Calculated properties

Formula & Space group & System & Functional & Remark & Result & experimental value \\
\hline
AlGaO$_{3}$ & C2/c, no. 15 & +0.8% (001) biaxial strain & SOGGA & - & calculated electronic band gap 2.8 eV & AlGaO3 (alloy, R-3c): band gap = 6.45 eV (film, XPS energy-loss onset) \\
Ti$_{3}$N$_{2}$ & R$\bar{3}$c, no. 167 & - & DFT-PBEsol & - & near-Fermi-level density of states (DOS, window half-width ≈ 0.2 eV) 0.422 states/eV per atom & - \\
B5P2AsSb2 & R3m & - & PET-MAD-S 1.6 (machine-learned potential) & - & E$_{f}$ 0.0 eV atom⁻¹ & - \\
MnCo$_{3}$ & P6$_{3}$/mmc, no. 194 & - & BLYP+SOC & doubtful & total magnetic moment per atom 0.0 μB/atom & Co0.75Mn0.25 (alloy, Fm-3m): saturation moment per atom = 0.5 μB (magnetisation) \\
FeCo$_{2}$Rh & Pmm2, no. 25 & - & DFT-PBEsol & not the ground state; without LO-TO splitting & maximum zone-center phonon frequency (no LO-TO splitting) 251 cm-1 & - \\
GeH$_{3}$Br & Cmc2$_{1}$, no. 36 & - & GLLB-SC & - & calculated electronic band gap 7.0 eV & - \\
Co$_{2}$Pd$_{3}$Ni & C2/m, no. 12 & - & optB88-vdW & - & total magnetic moment per atom 0.9 μB/atom & - \\
In6S7 & P21/m & -0.75% biaxial strain in the (001) plane & DFT-r2SCAN & - & strain energy per atom 0.771 meV atom⁻¹; average in-plane stress (σ$_{xx}$ + σ$_{yy}$)/2 (tensile > 0) -0.655 GPa & - \\
HfOI$_{2}$ & R3m, no. 160 & external pressure of 1 GPa & rev-vdW-DF2 & - & calculated electronic band gap 1.0 eV & - \\
PbMoO$_{4}$ & I4$_{1}$/a, no. 88 & external pressure of 16 GPa & TASK & - & CBM effective mass 0.97 m_0 & - \\
Sc$_{6}$LuGaO & F$\bar{4}$3m, no. 216 & in the Y$_{6}$LuGaO lattice & rMS-RPBEl & - & near-Fermi-level density of states (DOS, window half-width ≈ 0.2 eV) 0.868 states/eV per atom & - \\
AgSbTe & Pnma & - & DFT-PBEsol & - & Debye temperature derived from elastic moduli 137.8 K & - \\